How well do first-principles methods describe LaPt2Si (Cmcm)?

### Debye temperature
| source | value | notes |
|---|---|---|
| r2SCAN | 201 K | calculated |
| expt. | 225 K | polycrystal, calorimetric, low-temperature specific heat |